Simulation summary

With PBE0@PBE, we obtain for zincblende ZnSe (+1.5% biaxial strain in the (001) plane) a calculated smallest direct gap of 2.985 eV. In experiments on unstrained ZnSe (F-43m), the band gap is 2.6 eV (300 K). With PBEsol, we obtain for ZnHgS2 (P-4m2) a transverse speed of sound in a polycrystal of 1.920 km/s and an elastic Debye temperature of 229.1 K. Calculations on zincblende BP (+1% uniaxial strain along [111], other dimensions held) with PBE+D3(BJ) yield a calculated band gap of 1.18 eV. When unstrained BP (F-43m) is measured, the band gap is 2.0 eV (298 K). Calculations on D03 Cu₃Al with PBEsol yield a lowest optical phonon at the zone centre (negative if imaginary) of 161.6 cm⁻¹. With PBEsol, we obtain for AlCo₂Ag (P4/mmm, #123) an elastic constant C12 of 139.6 GPa, an elastic constant C13 of 152.5 GPa, an elastic constant C33 of 199.8 GPa, an elastic constant C44 of 121.2 GPa, a largest spin moment on one atom of 1.107 μB and a Poisson's ratio (Hill average) of 0.327. Calculations on VMo3N4 (P-6m2) with PBEsol yield a volume of 9.5 Å³/atom. Calculations on CdSe (P63/mmc) with PET-MAD-S 1.6 (machine-learned potential) yield a formation energy of -0.64 eV/atom. Experimentally, CdSe (α, P63mc) has a formation enthalpy of -136.4 kJ/mol (298.15 K, emf). With PET-MAD-S 1.6 (machine-learned potential), we obtain for Tl2InGaSe4 (I-42m) a bulk modulus of 28 GPa. With GW (G0W0@PBE), we obtain for rock-salt CdS (Fm-3m) a calculated band gap of 0.92 eV. In experiments on CdS (P63mc), the band gap is 2.42 eV (bulk). Calculations on NiAgRu2 (P4/mmm) with r²SCAN yield a bulk modulus of 229 GPa. Calculations on TiTaAl₂ (P4/mmm, #123) with LDA yield a density of states within about 0.2 eV of the Fermi level of 0.671 states/eV per atom. Calculations on sphalerite ZnTe with LAK yield a mean electron effective mass of 0.11 m_e. Measurements on ZnTe (F-43m) find an electron mass of 0.122 m_e (cubic). Calculations on GaBPSb (P3m1, #156) with LDA yield a hole mass (harmonic mean over directions) of 0.237 m_e. Calculations on ordered Cd₀.₅Zn₀.₅Te (P-4m2, #115) with PET-OMAD-S (machine-learned potential) yield a volume of 31.0 Å³/atom. Calculations on TiInN2 (P4/mmm) with PBEsol yield a density of 7.125 g/cm³, a mean distance to the nearest neighbour of 2.203 Å, a mean distance from Ti to its 6 nearest neighbours of 2.232 Å and a mean distance from In to its 6 nearest neighbours of 2.232 Å. With LDA, we obtain for wurtzite AlN (-0.75% biaxial strain in the (0001) plane) a hole mass (harmonic mean over directions) of 0.693 m_e, an energy relative to the unstrained cell of 1.955 meV/atom and a mean in-plane stress, positive in tension of -3.656 GPa. With MACE-MPA-0 (machine-learned potential), we obtain for ordered Si₀.₅Ge₀.₅ (P-3m1, #164) (+1.2% uniaxial strain along [0001]) a volume of 22.1 Å³/atom. With MS2, we obtain for hexagonal TiB₂ (at 7.5 GPa) a volume of 8.3 Å³/atom. Experimentally, TiB2 (P6/mmm) at ambient pressure has a volume of 8.59 Å³/atom (diffraction). Calculations on KLiSe (P4/nmm) with PET-OMat-S (machine-learned potential) yield a volume of 24.9 Å³/atom. In experiments on it, the volume is 24.62 Å³/atom (diffraction). With PBEsol, we obtain for 3C-SiC (F-43m, #216) (+2.4% uniaxial strain along [110]) (remark: without LO-TO splitting) a highest zone-center phonon frequency of 788 cm-1. In experiments on unstrained SiC (3C (zinc blende), F-43m), the highest zone-centre phonon is 797.5 cm⁻¹ (292 K, FTIR reflectance). Calculations on ordered WGe₀.₅Si₁.₅ (P4mm, #99) with PET-MAD-S 1.6 (machine-learned potential) yield a shear modulus (Hill average) of 166.5 GPa, a Young's modulus (Hill average) of 387.2 GPa, an elastic constant C11 of 356.4 GPa, an elastic constant C12 of 109.4 GPa, an elastic constant C13 of 84.80 GPa and an elastic constant C33 of 456.2 GPa. With HSE06@PBE, we obtain for NaCl-type BaSe (+0.5% biaxial strain in the (001) plane) a calculated smallest direct gap of 2.955 eV. In the lab, unstrained BaSe (NaCl type, Fm-3m) shows a smallest direct gap of 3.66 eV (single crystal, 2 K, direct gap at X point). Calculations on InAl₂P₂As (I-4m2, #119) (+1.5% biaxial strain in the (001) plane) with PBEsol+D3 yield a calculated smallest direct gap of 1.652 eV. With PBE0, we obtain for B1 TlCl a calculated smallest direct gap of 3.574 eV. In experiments on TlCl (Pm-3m), the smallest direct gap is 3.42 eV.